Simulation summary

* ZrTiO4 in Pmma: r²SCAN0 calculated E_gap 4.64 eV; vs experimental value: ZrTiO4 (alloy, Pbcn): band gap 3.65 eV (diffuse reflectance at room temperature)
* MoSeTe, isolated sheet: r2SCAN calculated E_gap 0.00 eV
* MoO6W in #6, isolated sheet, 2-layer-thick film: HSE06@PBE calculated E_gap 2.32 eV
* WCr2Si6 in C222: PBEsol calculated E_gap 0.16 eV
* Ag2O3 in #43: PBE+D3 calculated E_gap 0.33 eV
* GaInN2 in #166: r²SCAN0 calculated E_gap 2.79 eV; vs experimental value: In0.5Ga0.5N (alloy, wurtzite, P63mc): band gap 1.75 eV (film, 295 K, optical absorption)
* wurtzite MgO in #186, (10-10) surface, 11.4-Å-thick slab: r2SCAN calculated E_gap 3.48 eV; vs experimental value: bulk MgO (rock salt, Fm-3m): band gap 7.7 eV
* GeN8PbSi3Sn in #6: HSE06@PBE calculated E_gap 2.26 eV